First-principles data

formula & symmetry & case & functional & calculated band gap [eV] & experiment \\
\hline
Mg3SSe2 & Immm & - & DD-RSH-CAM & 3.16 & - \\
Zr2NiSi & Pmma, #51 & - & PBEsol+DMFT & 0.00 & - \\
SrRu2O6 & P-31m & +0.75% biaxial strain in the (11-20) plane & HSE06 & 0.00 & unstrained SrRu2O6 (P-31m): band gap = 0.4 eV (single crystal, 10 K, Ru L3 RIXS) \\
SrCaN4 & C2, #5 & - & HSE06 & 0.00 & - \\
Fe2Pt3Ni2 & I4mm, #107 & - & PBEsol+DMFT & 0.00 & - \\
HfMo3V2N6 & P3m1 & - & HSE06 & 0.00 & - \\
TiMo & Pmmn, #59 & - & HISS+SOC & 0.00 & - \\
Rb2PdH6 & Fm-3m, #225 & - & PBEsol & 3.42 & - \\